Computed values

crystal & space group & case & method & volume [A^3/atom] & lab value \\
\hline
monoclinic SiSe$_{2}$ (silicon diselenide) & P2$_{1}$/c, No. 14 & -3% uniaxial strain along [010] & r2SCAN & 27 & unstrained SiSe2 (Ibam): volume 28.25 Å³/atom (diffraction) \\
RbK4CuBi2 & R-3m & - & PET-MAD-S 1.6 (machine-learned potential) & 38 & - \\